Cd4GeSe6 (Cc): calculated and measured properties

Volume
- calculated, r2SCAN+rVV10: 26.42 Å³/atom
- calculated, r2SCAN meta-GGA: 27.13 Å³/atom
- calculated, HSEsol: 26.13 Å³/atom
- experiment: 26.27 Å³/atom (293 K, diffraction)

Band gap
- calculated, r2SCAN+rVV10: 1.18 eV
- calculated, DD-r2SCANH with spin-orbit coupling: 1.92 eV
- calculated, r2SCAN meta-GGA: 1.22 eV
- calculated, HSEsol: 1.58 eV
- calculated, HSE06 hybrid DFT: 1.66 eV
- calculated, G0W0 with spin-orbit coupling: 1.87 eV
- experiment: 1.77 eV (single crystal, direct, photocurrent quantum yield spectra)

Density
- calculated, HSEsol: 5.75 g/cm³
- calculated, r2SCAN meta-GGA: 5.54 g/cm³
- calculated, r2SCAN+rVV10: 5.69 g/cm³
- experiment: 5.57 g/cm³ (monoclinic, experimental density)
- experiment: 5.75 g/cm³ (monoclinic, calculated from X-ray cell)